RbIn₃I₄ [Cmmm, #65] was studied in SevenNet-0 (machine-learned potential), where its bulk elastic modulus equals 15 GPa.
Within rev-vdW-DF2, LiCuBi2O2S2 [P-4m2] is found to have an elastic stiffness c33 of 100.6 GPa, an elastic stiffness c44 of 35.95 GPa, a median optical transition energy E_med of 4.183 eV, an isotropic Poisson ratio (VRH) of 0.294, a polycrystalline longitudinal sound velocity of 4.232 km s⁻¹ and a transverse acoustic velocity v_T in polycrystalline form of 2.286 km s⁻¹.
TaCo₂Al₅ [I4/mmm, #139] was studied in r²SCAN+rVV10, where its atomic volume equals 13 Å^3/atom.
Within r2SCAN meta-GGA, Cu₂SnSb [Pmc2₁, #26] (with the lattice vectors of Au₂SnSb) (remark: doubtful) is found to have an electronic density of states near the Fermi level (within about 0.4 eV) of 0.439 states/eV per atom.
CrRuP [Pnma, #62] (at a pressure of 5 GPa) was studied in MACE-MPA-0 (machine-learned potential) (remark: doubtful: it relaxed to a cell whose proportions differ from the given one's by over 8%), where its atomic volume equals 12 Å^3/atom.
Within PBEsol+DMFT, Ti₈Co₇Ir [I4/mmm, #139] is found to have a calculated electronic band gap of 0.0 eV.
C₁₄H₁₀N₄S₄ [C2/m, #12] was studied in rVV10, where its atomic volume equals 11 Å^3/atom.
ordered Hf₀.₂₅Ti₀.₇₅Se₂ [C2/m, #12] (+1.5% (001) biaxial strain, out-of-plane dimension fixed) was studied in GFN1-xTB (tight binding) (remark: doubtful: it relaxed to a cell whose proportions differ from the given one's by over 8%), where its electronic density of states near the Fermi level (within about 0.4 eV) equals 1.667 states/eV per atom, its strain energy per atom equals 3.744 meV per atom and its avg. in-plane stress (+ = tension) equals 2.058 GPa.
C₂H₆Zn [P2₁/c, #14] was studied in r²SCAN+D3(BJ), where its m_e* equals 0.82 m_0.
SrPb₂Sb₂ [R3̄m, #166] was studied in MACE-MPA-0 (machine-learned potential), where its isotropic shear modulus μ (Hill approximation) equals 8.18 GPa, its Hill-averaged Young's modulus equals 21.08 GPa, its elastic stiffness c11 equals 50.63 GPa, its elastic stiffness c12 equals 18.77 GPa, its elastic stiffness c13 equals 14.52 GPa and its elastic stiffness c33 equals 10.97 GPa.
hexagonal TaB₂ (uniaxial strain ε = +3.6% along [112̄0]) was studied in MS2, where its calculated electronic band gap equals 0.0 eV. Experiment gives unstrained TaB2 (P6/mmm) a band gap of 0 eV (metallic, no gap).
Within DFT (PBEsol), Ba₂TlPCl₂ [P6̄m2, #187] (uniaxial strain ε = -0.75% along [11̄00]) is found to have a calculated electronic band gap of 0.6 eV.
Within DFT (PBEsol), Cu₂Ge₃ [P6₃/mmc, #194] (remark: without LO-TO splitting) is found to have a maximum zone-center phonon frequency (no LO-TO splitting) of 230 cm-1.
Within r2SCAN meta-GGA, Ir₃Al [I4/mcm, #140] (+2% (001) biaxial strain, out-of-plane dimension fixed) is found to have an electronic density of states near the Fermi level (within about 0.2 eV) of 0.756 states/eV per atom, a strain energy per atom of 22.61 meV per atom and an avg. in-plane stress (+ = tension) of 12.08 GPa.
Within DFT (PBEsol), CaTiCl₆ [R3̄, #148] (remark: without LO-TO splitting) is found to have a maximum zone-center phonon frequency (no LO-TO splitting) of 330 cm-1.
Mn₃SnN [Cmcm, #63] was studied in r2SCAN meta-GGA (remark: doubtful: it relaxed to a cell whose proportions differ from the given one's by over 8%), where its atomic volume equals 14 Å^3/atom.
Within r2SCAN meta-GGA, Nb3W6Ta2Mo [Immm] (at 1.5 GPa) is found to have an electronic density of states near the Fermi level (within about 0.4 eV) of 0.570 states/eV per atom.
Within rev-vdW-DF2, SnTe₂ [P3̄m1, #164] is found to have an electronic density of states near the Fermi level (within about 0.2 eV) of 0.581 states/eV per atom and an avg. Fermi velocity v_F of 9.082 10⁵ m/s.
BaSr₂CdTe₄ [P2/m, #10] was studied in HSE06 hybrid DFT (remark: doubtful), where its m_e* equals 0.16 m_0.
NiAgF₄ [Cmmm, #65] was studied in PBEsol+SOC, where its net spin moment equals 0.2 μB per atom.
Within r²SCAN+D3(BJ), AsSeF [P2₁, #4] is found to have a frequency of the lowest Γ-point optical mode (negative values denote imaginary frequencies) of 62.26 cm-1, an orientationally averaged electronic relative permittivity ε_r,∞ of 5.940 and a zero-frequency electronic refractive index (directional average) of 2.437.
Within DFT (PBEsol), V₄GaPb [P4/mmm, #123] is found to have an atomic volume of 15 Å^3/atom.
CdTe [P3̄m1, #164] was studied in rev-vdW-DF2, where its elastic stiffness c13 equals 7.71 GPa, its elastic stiffness c33 equals 27.97 GPa, its elastic stiffness c44 equals 3.39 GPa and its isotropic Poisson ratio (VRH) equals 0.327. In the lab, CdTe (zincblende, F-43m) shows a Poisson's ratio of 0.41.
Within rMS-RPBEl, omega-phase Ti (uniaxial strain ε = -0.5% along [0001]) is found to have a calculated electronic band gap of 0.0 eV. As measured, unstrained Ti (P63/mmc) has a band gap of 0 eV (a metal, no gap).